crystal; symmetry; case; method; remark; result; observed
CdPbS₂; Pmn2₁; (100) slab, 3.9 Å film; DFT (LDA); -; EA 4.20 eV; -
AlZnPd; F4̄3m; (110) slab, 6.2 Å film; DFT-PBE; -; density of states within about 0.2 eV of the Fermi energy 0.359 states/eV per atom; -
wurtzite InN; -; (112̄0) slab, 7.0 Å film; DFT-PBE; -; EA 4.72 eV; InN (P63mc): electron affinity = 5.8 eV (approximate value)
antifluorite Mg₂Ge; -; (311) slab, 17.3 Å film; LAK; -; EA 3.64 eV; -
In₃NPAs; Imm2; -; DFT-PBEsol; -; "a-axis length 4.010 Å; lattice parameter b 4.014 Å; unit-cell parameter c 16.74 Å"; -
Al₂GaYN₄; P4̄2m; -; DFT-PBEsol; -; "a-axis length 4.606 Å; unit-cell parameter c 4.687 Å"; -
SrCaF₄; R3̄m; (112̄0) slab, 5.9 Å film; HSE06@PBE; -; EA 0.86 eV; -
CdHgSTe; P3m1; (11-20) surface, 6.7 Å film; DFT-PBEsol; -; ionisation energy 5.41 eV; -
Cd3Zn5S8; Pm; -; PBE+D3(BJ); -; mean atomic volume 21.3 Å3/atom; -
BiSbSe₂Te; -; two-dimensional crystal; DFT-r2SCAN; -; EA 4.59 eV; -
KTaO3; R-3; -; DFT-r2SCAN; -; electron band mass 2.85 m_0; KTaO3 (perovskite, Pm-3m): electron mass = 0.8 m_e (density-of-states, Seebeck coefficient)
Cs₂Ge₂I₃Br₃; Cm; -; PET-OMat-S+D3(BJ) (machine-learned potential); -; "Voigt–Reuss–Hill shear modulus 7.54 GPa; Young's modulus (Voigt–Reuss–Hill average) 19.19 GPa; maximum zone-centre phonon frequency ω_max of the modelled cell 187.7 1/cm"; -
Pd₃Co; Pm3̄m; -; DFT-PBE; -; "a-axis length 3.863 Å; D_calc 10.89 g/cc; average nearest-neighbor distance 2.732 Å; smallest interatomic separation 2.732 Å"; -
CdI2-type H₂ZnO₂; -; -; HSE06@PBE; -; calculated band gap 4.39 eV; -
PtRh; P4/mmm; (110) slab, 9.6 Å film; DFT-PBEsol; -; density of states within about 0.2 eV of the Fermi energy 1.858 states/eV per atom; -
In₃PSb₂; Imm2; (010) slab, 20.1 Å film; revPBE+D3(BJ); doubtful: it includes the strain energy of another functional's geometry; surface energy σ 0.63 J/m^2; -
Bi₅SbSe₄Te₅; P3m1; -; r2SCAN+D3(BJ); -; "a-axis length 4.266 Å; unit-cell parameter c 30.27 Å"; -
C; Fd3̄m; (110) slab, 6.3 Å film, hydrogen-capped; DFT-PBEsol; -; "slab thickness between the outermost non-H nuclei 4.982 Å; minimum pair distance r_min (H atoms omitted) 1.519 Å"; -
Ti₃NbSi₃Ge; Pm; -; DFT-PBEsol; -; "a-axis length 4.407 Å; lattice parameter b 3.580 Å; unit-cell parameter c 7.534 Å"; -
orthorhombic TlI; -; -; PET-OMat-S (machine-learned potential); doubtful: it includes the strain energy of another functional's geometry; ΔHf -0.76 eV/atom; formation enthalpy = -29.7 kcal/mol (298 K)
GeSi₄C; P3m1; (112̄0) slab, 7.3 Å film; DFT-r2SCAN; -; calculated band gap 0.00 eV; -
Zn₃MgSSeTe₂; Pm; -; AM05; -; mean atomic volume 26.1 Å3/atom; -
SnMg₂SiN₄; I4̄; (100) slab, 4.7 Å film; HSE06@PBE; -; calculated lowest direct bandgap 1.741 eV; -
Mn₆NdSi₆; P6/mmm; -; DFT (LDA); -; "density of states within about 0.4 eV of the Fermi energy 1.842 states/eV per atom; degree of spin polarisation around EF 29.03 %; max. atomic spin moment ms 2.999 μB"; -
ZrHfCN; P3m1; neutral N vacancy, 36-atom cell, from the pure elements; DFT-PBEsol; -; defect formation energy 2.64 eV; -
WMgSr₂O₆; I4/m; neutral Sr on the Mg site, 40-atom cell, from the pure elements; LAK; doubtful: it includes the strain energy of another functional's geometry; defect formation energy 4.28 eV; -
cubic BN; -; (110) slab, 3.8 Å film; RPBE; -; ionisation energy 6.11 eV; -
ZrMg₄GeO₈; I4̄; -; DFT (LDA); -; calculated band gap 3.11 eV; -
SnS₂; Fd3̄m; neutral S on the Sn site, 48-atom cell; DFT (LDA); -; "calculated largest energy gap near the Fermi level 0.968 eV; calculated HOMO-LUMO gap 0.968 eV"; undoped SnS2 (P-3m1): optical gap = 2.29 eV (300 K, piezoreflectance)
Ta₃Ge₂Si₄; C222; (001) slab, 6.6 Å film; DFT-PBEsol; -; vacuum work function 4.29 eV; -
HfTiO4; Pc; -; DFT-PBE; -; mean atomic volume 11.1 Å3/atom; -
Ta3CrTe7Se; -; sheet; DFT-PBE; doubtful: it includes the strain energy of another functional's geometry; mixing energy relative to isostructural Ta₃CrSe₈ and Ta₃CrTe₈ sheets 32.31 meV per atom; -